Hf<sub>5</sub>Mn<sub>4</sub>Ru (P4/mmm, tetragonal), (110) surface plane, thickness t = 4.4 Å
functional: HSE06
remark: doubtful: it includes the strain energy of another functional's geometry
surface energy per unit area: 1.69 J m-2

SrMgSn (Pnma, orthorhombic)
functional: r2SCAN
lattice constant a: 8.211 Å
cell length b: 4.884 Å
c-axis length: 8.848 Å
calculated density: 4.317 g/cc
average nearest-neighbour interatomic distance: 3.109 Å
mean separation ⟨d⟩ between tin and its 9 closest neighbors: 3.268 Å
experimental value: a = 8.18, b = 4.92, c = 8.75 Å (diffraction, on the paper's own axes)

Ca<sub>4</sub>Rh<sub>2</sub>Zn<sub>3</sub> (C2/m, monoclinic), (100) surface plane, thickness t = 14.5 Å
functional: LDA
electron work function: 1.45 eV

Mg2CdHg2Te5 (C222)
functional: PET-MAD-S 1.6 (machine-learned potential)
cell volume per atom: 34.7 Å³/atom

Ta<sub>2</sub>CN (P-6m2, hexagonal), (11-20) surface plane, thickness t = 5.9 Å
functional: PBEsol
calculated E<sub>gap</sub>: 0.00 eV

MgB4 (Pnma)
functional: r2SCAN
cell volume per atom: 8.9 Å³/atom
experimental value: volume 9.04 Å³/atom (diffraction)

TiMn<sub>2</sub>Sb (Fm-3m, cubic), (110) surface plane, thickness t = 8.5 Å
functional: r2SCAN
remark: doubtful
surface energy per unit area: 1.11 J m-2

Au<sub>4</sub>ZnGe (Fddd, orthorhombic)
functional: PBEsol
bulk elastic modulus: 93 GPa

BaIr<sub>2</sub> (P4<sub>3</sub>32, cubic)
functional: MS-B86bl
average DOS within approximately ±0.4 eV of the Fermi level: 0.605 states/eV per atom

LiLa<sub>2</sub>FeO<sub>6</sub> (R-3, rhombohedral), silver-on-iron substitution, 1 out of 4
functional: DD-r2SCANH
remark: not the ground state
calculated widest DOS gap near the Fermi level E<sub>F</sub>: 2.454 eV
calculated energy gap between occupied and unoccupied states: 2.454 eV
net μ<sub>spin</sub> per cell: 9 μB
maximum spin magnetic moment on a single atom: 2.676 μB

fluorite-type PtSn<sub>2</sub>
functional: r2SCAN
lattice constant a: 6.484 Å
experimental value: a = 6.425 Å (fluorite type)

SrAu<sub>2</sub>AgAl<sub>2</sub> (P-3m1, trigonal), (10-10) surface plane, thickness t = 11.5 Å
functional: TM
remark: doubtful: it includes the strain energy of another functional's geometry
surface energy per unit area: 1.46 J m-2